{"formula": "niobium gallium carbide MAX phase", "xc": "r2SCAN+rVV10", "G [GPa]": 115, "E [GPa]": 287}
{"formula": "Nb15SiB16", "sg": "Cmm2", "case": "(241) surface", "xc": "DFT (r2SCAN)", "surface energy per unit area [J m⁻²]": 2.90}
{"formula": "Cd2SnSiAs4", "sg": "No. 82", "xc": "r2SCAN+rVV10, quasi-harmonic to first order", "mean linear thermal expansion coefficient at 300 K from r2SCAN [×10⁻⁶ K⁻¹]": 5.2, "r2SCAN average linear TEC in the range 300–1000 K [×10⁻⁶ K⁻¹]": 5.7, "average Grüneisen parameter at 300 K (r2SCAN)": 0.66, "constant-volume thermal pressure coefficient at 300 K from the r2SCAN functional [MPa/K]": 0.99, "coefficient of thermal expansion α_a in the a direction at 300 K calculated with r2SCAN [×10⁻⁶ K⁻¹]": 6.9, "α_b (300 K, r2SCAN) [×10⁻⁶ K⁻¹]": 6.9}
{"formula": "wurtzite beryllium oxide", "sg": "No. 186", "xc": "an optimally tuned hybrid", "calculated band-gap energy [eV]": 11.39, "experiment": "band gap 10.6 eV (wurtzite)"}
{"formula": "Mg3NiO4", "sg": "No. 166", "xc": "r2SCAN+U", "formation enthalpy [eV atom⁻¹]": -2.60}
{"formula": "InAl2P3", "sg": "No. 9", "xc": "r2SCAN+rVV10", "volumetric mass density [g/cm^3]": 3.31, "energy above the convex hull of competing phases [meV per atom]": 3, "cohesive energy per atom [eV atom⁻¹]": 4.07}
{"formula": "SrNi2(PO4)2", "sg": "No. 2", "xc": "r2SCAN+U", "net spin moment [μ_B/atom]": 0.00}
{"formula": "Ti3NbC2", "sg": "No. 166", "case": "isolated N solute atom", "xc": "DFT (r2SCAN)", "ΔH_sol(N on C site) [eV]": -4.22, "C-site substitutional solution enthalpy of N at solute saturation [eV]": 0.14, "volume change per N atom substituting for C [Å³]": -1.4}
{"formula": "MgPdAl6", "sg": "P4/mmm", "case": "(001) surface", "xc": "DFT (r2SCAN)", "WF [eV]": 4.14}
{"formula": "CrTi2O6", "sg": "No. 162", "case": "(11-22) slab", "xc": "DFT-PBEsol", "WF [eV]": 5.55}
{"formula": "HfTi2N2", "sg": "Immm", "case": "(103) surface", "xc": "DFT (r2SCAN)", "F adsorption energy (r2SCAN) [eV]": -2.376}
{"formula": "ZrPd2Zn", "sg": "No. 59", "case": "(001) slab", "xc": "DFT (r2SCAN)", "surface energy per unit area [J m⁻²]": 1.48}